{"formula": "tetragonal PtZrSr2O6", "sg": "I4/m", "xc": "SevenNet-l3i5+D3(BJ) (machine-learned potential)", "remark": "without LO-TO splitting", "highest Γ-point phonon frequency [cm^-1]": 810}
{"formula": "CaK2Se2", "sg": "P-3m1", "xc": "PET-OMAD-S (machine-learned potential)", "remark": "without LO-TO splitting", "highest Γ-point phonon frequency [cm^-1]": 190}
{"formula": "tetragonal Ag4Ni5", "sg": "I4/m", "xc": "SevenNet-l3i5 (machine-learned potential)", "remark": "without LO-TO splitting", "highest Γ-point phonon frequency [cm^-1]": 282}
{"formula": "cubic InNi2", "sg": "Fd-3m", "xc": "PET-OMat-S (machine-learned potential)", "remark": "without LO-TO splitting", "highest Γ-point phonon frequency [cm^-1]": 318}
{"formula": "tetragonal Al2InLuO6", "sg": "P4/mmm", "xc": "PBEsol", "remark": "without LO-TO splitting", "highest Γ-point phonon frequency [cm^-1]": 834}
{"formula": "triclinic C8H6O4", "sg": "P-1", "case": "external pressure of 4 GPa", "xc": "PET-OMAD-S+D3(BJ) (machine-learned potential)", "remark": "without LO-TO splitting", "highest Γ-point phonon frequency [cm^-1]": 3176}
{"formula": "tetragonal carbon dioxide", "sg": "P42/mnm", "case": "external pressure of 4 GPa", "xc": "r2SCAN+rVV10", "remark": "without LO-TO splitting", "highest Γ-point phonon frequency [cm^-1]": 2374, "experiment": "CO2 (alpha-CO2 (cubic), Pa-3): highest zone-centre phonon = 2344 cm⁻¹ (film, 65 K, infrared transmission spectroscopy)"}
{"formula": "AgCu2ZrSe4", "sg": "I-42m", "xc": "SevenNet-l3i5 (machine-learned potential)", "remark": "without LO-TO splitting", "highest Γ-point phonon frequency [cm^-1]": 223}
{"formula": "cubic CuPdPtMn", "sg": "F-43m", "xc": "PET-OMat-S (machine-learned potential)", "remark": "not the ground state; without LO-TO splitting", "highest Γ-point phonon frequency [cm^-1]": 211}
{"formula": "AlB2-type chromium diboride", "case": "biaxially strained by +3% in the (0001) plane", "xc": "PET-OMat-S (machine-learned potential)", "remark": "without LO-TO splitting", "highest Γ-point phonon frequency [cm^-1]": 796}
{"formula": "rhombohedral Ga4B3N6P", "sg": "R3m", "xc": "PET-OMat-S (machine-learned potential)", "remark": "without LO-TO splitting", "highest Γ-point phonon frequency [cm^-1]": 1121}
{"formula": "tetragonal FeRb3O4", "sg": "I4/mmm", "xc": "MACE-MPA-0 (machine-learned potential)", "remark": "without LO-TO splitting", "highest Γ-point phonon frequency [cm^-1]": 562}
{"formula": "HfPtO4", "sg": "I41md", "xc": "PBEsol", "remark": "without LO-TO splitting", "highest Γ-point phonon frequency [cm^-1]": 779}
{"formula": "tetragonal AlZnPd2Sr", "sg": "I-4m2", "xc": "PET-OMat-S (machine-learned potential)", "remark": "without LO-TO splitting", "highest Γ-point phonon frequency [cm^-1]": 242}
{"formula": "CBrN", "sg": "R3m", "xc": "SevenNet-0+D3(BJ) (machine-learned potential)", "remark": "without LO-TO splitting", "highest Γ-point phonon frequency [cm^-1]": 2259, "experiment": "CBrN (Pmmn): highest zone-centre phonon = 2190 cm⁻¹ (polycrystal, 78 K, Raman)"}
{"formula": "rhombohedral Sn6AuCo3", "sg": "R-3m", "xc": "PBEsol", "remark": "without LO-TO splitting", "highest Γ-point phonon frequency [cm^-1]": 213}
{"formula": "monoclinic Sn4Co2Pd", "sg": "C2/m", "xc": "PBEsol", "remark": "without LO-TO splitting", "highest Γ-point phonon frequency [cm^-1]": 242}
{"formula": "tetragonal TiSiSe", "sg": "P4/nmm", "xc": "PBEsol", "remark": "without LO-TO splitting", "highest Γ-point phonon frequency [cm^-1]": 403}
{"formula": "cubic Co2Ta", "sg": "Fd-3m", "xc": "MACE-MPA-0 (machine-learned potential)", "remark": "without LO-TO splitting", "highest Γ-point phonon frequency [cm^-1]": 339}
{"formula": "Hf4AuZnC2", "sg": "P-6m2", "xc": "MACE-MPA-0 (machine-learned potential)", "remark": "without LO-TO splitting", "highest Γ-point phonon frequency [cm^-1]": 413}
{"formula": "tetragonal CrRaS2", "sg": "P4/nmm", "xc": "r²SCAN", "remark": "without LO-TO splitting", "highest Γ-point phonon frequency [cm^-1]": 315}
{"formula": "tetragonal RhCuTi4", "sg": "P4/mmm", "xc": "SevenNet-0 (machine-learned potential)", "remark": "without LO-TO splitting", "highest Γ-point phonon frequency [cm^-1]": 246}
{"formula": "tetragonal PtCoLa2C", "sg": "P4/mmm", "xc": "MACE-MPA-0 (machine-learned potential)", "remark": "without LO-TO splitting", "highest Γ-point phonon frequency [cm^-1]": 758}
{"formula": "cubic PbCo2Mn", "sg": "Fm-3m", "xc": "MACE-MPA-0 (machine-learned potential)", "remark": "without LO-TO splitting", "highest Γ-point phonon frequency [cm^-1]": 191}